DFT results

| compound | space group | system | measured | method | remark | result |
|---|---|---|---|---|---|---|
| tetragonal CsRb$_{3}$I$_{2}$Br$_{2}$ | I4/mmm | - | - | LDA | doubtful | orientationally averaged effective hole mass (harmonic average) 0.856 mₑ |
| hexagonal PdSb | P6$_{3}$/mmc | started as wurtzite | - | RPBE | - | atomic volume 26.0 Å3/atom |
| rhombohedral MgZnSn$_{2}$O$_{6}$ | R3 | -1% biaxial strain in the (0001) plane | - | PBE | - | energy relative to the unstrained structure 2.708 meV/atom; average in-plane normal stress (+ tensile, − compressive) -3.458 GPa |
| L10 CuAu | P4/mmm | - | - | PET-MAD-S 1.6 (machine-learned potential) | - | lowest zone-center optical phonon frequency (negative if imaginary) 142.7 cm^-1 |
| tetragonal Zr$_{2}$N$_{2}$O | I4/mmm | - | - | GW (G0W0 from PBEsol) | - | calculated bandgap energy 2.70 eV |
| orthorhombic HfGeSi$_{2}$O$_{8}$ | Pmm2 | - | - | rVV10 | - | atomic volume 10.8 Å3/atom |
| tetragonal SnWO$_{5}$ | I4mm | - | - | LDA | doubtful: it includes the strain energy of another functional's geometry | formation energy per atom -1.98 eV atom⁻¹ |
| NbTeSe | - | nanosheet | - | r2SCAN | doubtful | E$_{vac}$ − E$_{F}$ 5.17 eV |
| H2CoO2 | P-3m1 | -1% biaxial strain in the (0001) plane | - | LDA+U | - | calculated bandgap energy 0.00 eV |
| L10 PdHg | - | - | formation enthalpy = -11.3 kcal/mol | PET-OMat-S (machine-learned potential) | - | formation energy per atom -0.17 eV atom⁻¹ |
| cubic ordered AgI$_{0.75}$Cl$_{0.25}$ | Pm$\bar{3}$m | - | - | HSE06 | - | calculated smallest direct gap 3.182 eV |
| hexagonal CdTe | - | - | CdTe (F-43m): volume = 34.01 Å³/atom (diffraction) | PBEsol | - | atomic volume 33.9 Å3/atom |
| tetragonal Sr$_{2}$TiMnO$_{6}$ | P4/mmm | - | - | PBE | not the ground state; doubtful | electronic DOS in a window of about ±0.2 eV centered on the Fermi energy 0.065 states/eV per atom; electron spin polarization in an energy window around E$_{F}$ 90.82 % |
| rhombohedral ordered Ge$_{0.25}$Si$_{0.75}$ | R3m | -2% biaxial strain in the (0001) plane | - | PBE | - | lowest zone-center optical phonon frequency (negative if imaginary) 93.75 cm^-1 |
| trigonal ordered CdSe$_{0.5}$Te$_{0.5}$ | P3m1 | - | - | PBEsol | - | atomic volume 31.2 Å3/atom |
| rhombohedral SrTiO$_{3}$ | R3m | - | SrTiO3 (phase not stated): electron mass = 5 m_e (1.4e+20 carriers per cm³, 0.3 to 4 K, density-of-states, all ellipsoids, n-type, electronic heat capacity) | LDA (VWN) | - | electron band mass 0.60 mₑ |
| hexagonal V$_{2}$WMoSe$_{8}$ | P$\bar{6}$m2 | on the lattice of V2WMoS8 | - | PBE | - | calculated bandgap energy 0.00 eV |
| tetragonal NiGa$_{2}$O$_{4}$ | I4/mmm | - | - | PET-OMat-S (machine-learned potential) | - | atomic volume 10.8 Å3/atom |
| tetragonal Na$_{2}$TaBiO$_{6}$ | P4/mmm | - | - | MACE-MPA-0 (machine-learned potential) | without LO-TO splitting | highest-frequency Γ mode without LO–TO splitting 783 cm^-1 |
| Ba2PbSnO6 | P4/mmm | - | - | SevenNet-l3i5 (machine-learned potential) | without LO-TO splitting | highest-frequency Γ mode without LO–TO splitting 621 cm^-1 |
| zinc-blende ZnS | F-43m | +1.6% uniaxial strain along [111] | unstrained ZnS (zincblende, F-43m): band gap = 3.8 eV (direct) | GLLB-SC | - | calculated smallest direct gap 3.631 eV |
| Th3Si2 | P4/mbm | -1% biaxial strain in the (100) plane | - | r²SCAN+SOC | - | electronic DOS in a window of about ±0.2 eV centered on the Fermi energy 0.748 states/eV per atom |
| tetragonal HfCr$_{2}$N$_{3}$ | I4/mmm | on the lattice of HfTi2N3 | - | PBEsol | - | electronic DOS in a window of about ±0.2 eV centered on the Fermi energy 0.404 states/eV per atom; electron spin polarization in an energy window around E$_{F}$ 33.54 %; maximum site-projected spin moment 2.642 μB |
| orthorhombic Pb$_{2}$HfTiO$_{6}$ | Pmm2 | - | - | PBE | - | lattice parameter a 4.054 Å; lattice parameter b 8.011 Å; unit-cell parameter c 4.288 Å; volumetric mass density 8.785 g cm⁻³; average nearest-neighbour interatomic distance 2.054 Å; shortest interatomic distance involving Pb 2.504 Å |
| Zn2InCrO5 | P63/mmc | - | - | PBE+U | - | maximum site-projected spin moment 3.030 μB |
| ordered InSe$_{0.5}$S$_{0.5}$ | - | nanosheet, -1.2% biaxial strain in its plane | - | PBE | - | energy relative to the unstrained structure 2.163 meV/atom; average in-plane stress σ$_{2D}$ (+ tensile, − compressive) -0.857 N/m |
| rhombohedral CdCl$_{2}$ | R$\bar{3}$m | -0.75% biaxial strain in the (0001) plane | - | PET-OMat-S+D3(BJ) (machine-learned potential) | - | energy relative to the unstrained structure 0.589 meV/atom; average in-plane normal stress (+ tensile, − compressive) -0.505 GPa |
| cubic PbTiO$_{3}$ | - | on the lattice of BaTiO3 | - | r2SCAN | - | calculated bandgap energy 1.97 eV |
| ZrPtGe | F-43m | - | - | PET-MAD-S 1.6+D3(BJ) (machine-learned potential) | - | lowest zone-center optical phonon frequency (negative if imaginary) 184.0 cm^-1 |
| rock-salt BaTe | - | - | - | r2SCAN | - | calculated bandgap energy 1.95 eV |
| rhombohedral W$_{3}$Mo$_{3}$Co$_{7}$ | R3m | - | - | PET-OMat-S (machine-learned potential) | without LO-TO splitting | highest-frequency Γ mode without LO–TO splitting 371 cm^-1 |
| rhombohedral CdCu$_{3}$SnSiO$_{8}$ | R3m | -3% biaxial strain in the (0001) plane | - | PET-OMat-S (machine-learned potential) | - | energy relative to the unstrained structure 11.92 meV/atom; average in-plane normal stress (+ tensile, − compressive) -5.499 GPa |